First-principles data

According to PBEsol, HfZrO4 [P-4m2] (+1.5% biaxial strain in the (001) plane) has a strain energy of 8.484 meV/atom and a mean in-plane stress (negative in compression) of 8.395 GPa.
At the PBEsol level, AuIn4 [C2/m] shows a density of states N(E) averaged over approximately EF ± 0.2 eV of 0.400 states/eV per atom.
At the PBE+D3(BJ) level, 2H-NbSe2 [P63/mmc] (+1% biaxial strain in the (0001) plane) shows a volume per atom of 20.9 Å3/atom. When unstrained NbSe2 (P63/mmc) is measured, the volume is 21.44 Å³/atom (diffraction).
According to PBE, monoclinic SrAg4PbO4 [C2] (+3% biaxial strain parallel to (010)) has a calculated direct band gap of 1.951 eV.
At the r2SCAN level, orthorhombic W5Nb [Cmmm] shows a calculated band-gap energy of 0.00 eV.
At the r2SCAN level, monoclinic RbBSe3 [P21/c] (-0.8% biaxial strain parallel to (100)) shows a longest Se–neighbour distance in the first coordination sphere of 2.089 angstrom and a (100) out-of-plane strain of 0.555 %.
At the LDA level, cubic TiW2Al [Fm-3m] shows a density of states N(E) averaged over approximately EF ± 0.2 eV of 1.419 states/eV per atom and an average vF of 3.038 10⁵ m/s.
According to rSCAN, orthorhombic PtSn4 [Ccce] (+1.5% biaxial strain parallel to (001)) has a volume per atom of 24.5 Å3/atom. Experiment gives unstrained PtSn4 (Ccce) a volume of 23.39 Å³/atom (diffraction).
At the SCAN level, rhombohedral magnesium silicon nitride [R3m] (+3% biaxial strain parallel to (0001)) shows a strain energy of 23.59 meV/atom and a mean in-plane stress (negative in compression) of 11.12 GPa.
At the r2SCANh level, 51R-silicon carbide (uniaxial strain ∥ [0001]: -0.75%) shows a calculated band-gap energy of 2.93 eV. Experiment gives unstrained SiC (α (wurtzite), P63mc) a band gap of 3.3 eV (indirect).
According to TPSS, Cd4S2TeSe [Pmm2] (Pm order with 62% unlike pairs) (remark: doubtful: it includes the strain energy of another functional's geometry) has a configurational energy relative to the ordered Pm structure containing 46% unlike pairs of 4.692 meV/atom.
At the PBEsol level, cubic Ta6NiZn [Pm-3] shows a calculated band-gap energy of 0.00 eV.
At the PBEsol level, monoclinic Sc2Al3BN6 [Cm] shows a volume per atom of 10.7 Å3/atom.
According to r2SCAN, tetragonal WMoN [I-4m2] has a heat of formation of -0.23 eV atom⁻¹.
According to mBJ, trigonal Al3P2As [P3m1] has an electron effective mass of 0.37 m0.
At the HSE06@PBE level, a free-standing 2D crystal of hafnium nitride iodide shows a calculated direct band gap of 3.026 eV.